DFT results

- Ga$_2$Al$_3$SiSb$_4$ (C2): PBEsol, at 300 K with vibrations mean atomic volume at T = 300 K from the PBEsol functional with lattice vibrations 27.62 Å^3/atom
- Mg$_4$CuTl$_5$ (P4/m): PBEsol, at 300 K with vibrations mean atomic volume at T = 300 K from the PBEsol functional with lattice vibrations 23.80 Å^3/atom
- LiPdH (P4/mmm): PBEsol, at 300 K with vibrations mean atomic volume at T = 300 K from the PBEsol functional with lattice vibrations 10.31 Å^3/atom
- NaPdIn$_4$ (Pmma): PBEsol, at 300 K with vibrations mean atomic volume at T = 300 K from the PBEsol functional with lattice vibrations 23.41 Å^3/atom
- lanthanum hexaboride (Pm-3m): PBEsol, at 300 K with vibrations mean atomic volume at T = 300 K from the PBEsol functional with lattice vibrations 10.19 Å^3/atom; vs experimental value: volume 10.26 Å³/atom (diffraction)
- La$_3$CdO (Pm-3m): PBEsol, at 300 K with vibrations mean atomic volume at T = 300 K from the PBEsol functional with lattice vibrations 25.33 Å^3/atom
- Li2MnZr2Br12 (P-31m): PBEsol, at 300 K with vibrations mean atomic volume at T = 300 K from the PBEsol functional with lattice vibrations 29.26 Å^3/atom
- Tl₃Hg₄Pd₂Pr (I4̄m2): PBEsol, at 300 K with vibrations mean atomic volume at T = 300 K from the PBEsol functional with lattice vibrations 23.92 Å^3/atom
- zinc blende aluminum phosphide: PBEsol, at 300 K with vibrations mean atomic volume at T = 300 K from the PBEsol functional with lattice vibrations 20.59 Å^3/atom
- Cu$_2$ZnGa (Pnma): PBEsol, at 300 K with vibrations mean atomic volume at T = 300 K from the PBEsol functional with lattice vibrations 12.90 Å^3/atom
- CaLaTc4Si4 (P4/mmm): PBEsol, at 300 K with vibrations mean atomic volume at T = 300 K from the PBEsol functional with lattice vibrations 17.57 Å^3/atom
- LiTlI$_2$ (I4/mcm): PBEsol, at 300 K with vibrations mean atomic volume at T = 300 K from the PBEsol functional with lattice vibrations 33.06 Å^3/atom
- SmHfN2 (R-3m): PBEsol, at 300 K with vibrations mean atomic volume at T = 300 K from the PBEsol functional with lattice vibrations 13.34 Å^3/atom
- Pd₅HoGe₃ (Amm2): PBEsol, at 300 K with vibrations mean atomic volume at T = 300 K from the PBEsol functional with lattice vibrations 16.24 Å^3/atom
- CaPd2As2 (I4/mmm): PBEsol, at 300 K with vibrations mean atomic volume at T = 300 K from the PBEsol functional with lattice vibrations 18.85 Å^3/atom
- PbNbS2 (P63/mmc): PBEsol, at 300 K with vibrations mean atomic volume at T = 300 K from the PBEsol functional with lattice vibrations 21.47 Å^3/atom
- NdIrSi3 (I4mm): PBEsol, at 300 K with vibrations mean atomic volume at T = 300 K from the PBEsol functional with lattice vibrations 17.55 Å^3/atom
- Zn$_2$Ga$_7$P$_9$ (Imm2): PBEsol, at 300 K with vibrations mean atomic volume at T = 300 K from the PBEsol functional with lattice vibrations 20.05 Å^3/atom
- Zr$_2$TaCN$_2$ (I4/mmm): PBEsol, at 300 K with vibrations mean atomic volume at T = 300 K from the PBEsol functional with lattice vibrations 11.62 Å^3/atom
- La$_3$Th$_5$P$_8$ (R-3m): PBEsol, at 300 K with vibrations mean atomic volume at T = 300 K from the PBEsol functional with lattice vibrations 25.34 Å^3/atom
- U$_2$NiGa$_6$ (Fm-3m): PBEsol, at 300 K with vibrations mean atomic volume at T = 300 K from the PBEsol functional with lattice vibrations 17.47 Å^3/atom
- Mo5GaGe2 (I4/mcm): PBEsol, at 300 K with vibrations mean atomic volume at T = 300 K from the PBEsol functional with lattice vibrations 14.90 Å^3/atom
- NaZnSb (P4/nmm): PBEsol, at 300 K with vibrations mean atomic volume at T = 300 K from the PBEsol functional with lattice vibrations 24.39 Å^3/atom; vs experimental value: volume 24.61 Å³/atom (diffraction)
- MgPd6SnB (F-43m): PBEsol, at 300 K with vibrations mean atomic volume at T = 300 K from the PBEsol functional with lattice vibrations 14.78 Å^3/atom
- YCuAl (P-62m): PBEsol, at 300 K with vibrations mean atomic volume at T = 300 K from the PBEsol functional with lattice vibrations 18.78 Å^3/atom
- AuGa (Pnma): PBEsol, at 300 K with vibrations mean atomic volume at T = 300 K from the PBEsol functional with lattice vibrations 17.66 Å^3/atom; vs experimental value: volume 17.14 Å³/atom (diffraction)
- CaTl3 (Pm-3m): PBEsol, at 300 K with vibrations mean atomic volume at T = 300 K from the PBEsol functional with lattice vibrations 27.81 Å^3/atom; vs experimental value: volume 27.54 Å³/atom (diffraction)
- Sr$_2$La$_2$Sb$_3$ (I-4): PBEsol, at 300 K with vibrations mean atomic volume at T = 300 K from the PBEsol functional with lattice vibrations 33.13 Å^3/atom
- Li$_4$ZnP$_2$ (R-3m): PBEsol, at 300 K with vibrations mean atomic volume at T = 300 K from the PBEsol functional with lattice vibrations 14.41 Å^3/atom
- Y$_3$Th$_2$CoC$_2$ (Pmmm): PBEsol, at 300 K with vibrations mean atomic volume at T = 300 K from the PBEsol functional with lattice vibrations 21.71 Å^3/atom
- HfTi$_2$N (Cmmm): PBEsol, at 300 K with vibrations mean atomic volume at T = 300 K from the PBEsol functional with lattice vibrations 14.58 Å^3/atom
- Sc$_2$Re$_3$Al (P6$_3$/mmc): PBEsol, at 300 K with vibrations mean atomic volume at T = 300 K from the PBEsol functional with lattice vibrations 16.86 Å^3/atom